crystal & space group & case & functional & remark & result & measured \\
\hline
cubic boron monophosphide & - & - & GW (G0W0@PBE) & - & theoretical bandgap energy 1.9 eV & band gap 2.1 eV (zincblende, 300 K) \\
4H-elemental silicon & P63/mmc & - & Tersoff (force field) & - & V/N 20 Å^3/atom & Si (Fd-3m): volume 20.02 Å³/atom (298 K, diffraction) \\
CuIr & P-6m2 & - & SevenNet-0 (machine-learned potential) & - & bulk elastic modulus 262 GPa & - \\
HfW3Mo2N6 & P-3m1 & -1% biaxial strain in the (0001) plane & MACE-MPA-0 (machine-learned potential) & - & E_strained − E_unstrained 5.080 meV/atom; direction-averaged in-plane stress σip (positive for tension) -8.120 GPa & - \\
Cs2RbI3 & I4/mmm & - & DFT-PBE & - & density 3.489 g/cc; average nearest-neighbor distance 3.819 angstrom; a-axis length 5.481 angstrom; c lattice constant 23.19 angstrom; average distance from the I site to its 6 nearest neighbors 3.873 angstrom & - \\
Co2Sn2Th & P4/nmm & ferromagnetic order & rVV10 & - & total magnetic moment per atom 0.1 μ_B/atom & - \\
B4CoFeMo4 & P4/m & biaxially strained by -1% in the (110) plane & r2SCAN+rVV10 & - & DOS within ~0.2 eV of EF 0.492 states/eV per atom; DOS spin polarization near EF -8.47 %; highest spin moment of any atom 2.260 μB & - \\
CoFe4Pd5 & P4/mmm & - & PET-OMat-S (machine-learned potential) & without LO-TO splitting & highest optical phonon frequency at Γ 236 cm-1 & - \\
C3GePb4 & Pmm2 & - & PET-OMat-S (machine-learned potential) & doubtful: it includes the strain energy of another functional's geometry & formation energy per atom 1.1 eV atom⁻¹ & - \\
CrRuCl3Br3 & R3 & - & rev-vdW-DF2 & - & formation energy per atom -0.9 eV atom⁻¹ & - \\
zircon-type cerium orthovanadate & - & biaxially strained by +1.6% in the (100) plane & SevenNet-l3i5 (machine-learned potential) & - & V/N 15 Å^3/atom & unstrained CeVO4 (I41/amd): volume 14.62 Å³/atom (diffraction) \\
FePd2Pt & Fm-3m & 8 GPa & DFT-PBEsol & - & V/N 14 Å^3/atom & - \\